How well do first-principles methods describe Ba2ZnSb2 (Ibam)?

Volume. Measurements give 35.37 Å³/atom (200 K, diffraction). Calculations give 34.64 Å³/atom with PET-OMAD-S (machine-learned potential), 35.5 Å³/atom with r²SCAN+rVV10, 36.18 Å³/atom with r2SCAN meta-GGA, 34.62 Å³/atom with DFT (PBEsol), 36.12 Å³/atom with HSE06 hybrid DFT, 34.87 Å³/atom with HSEsol, 35.03 Å³/atom with PET-MAD-S 1.6+D3(BJ) (machine-learned potential), 35.79 Å³/atom with PET-MAD-S 1.6 (machine-learned potential), 36.12 Å³/atom with r²SCANh and 36.46 Å³/atom with DFT (PBE).